Simulation summary

Calculations on cooperite (PtS) (+2% (001) biaxial strain, out-of-plane dimension fixed) with SevenNet-0 (machine-learned potential) (remark: without LO-TO splitting) yield a highest Γ-point phonon frequency of 374 cm-1.

Calculations on SiGe (R3m) (+1% (0001) biaxial strain, out-of-plane dimension fixed) with GFN1-xTB (tight binding) (remark: without LO-TO splitting) yield a highest Γ-point phonon frequency of 391 cm-1. As measured, Si0.5Ge0.5 (diamond-type random alloy, Fd-3m) has a highest zone-centre phonon of 490 cm⁻¹ (film, 300 K, Raman scattering).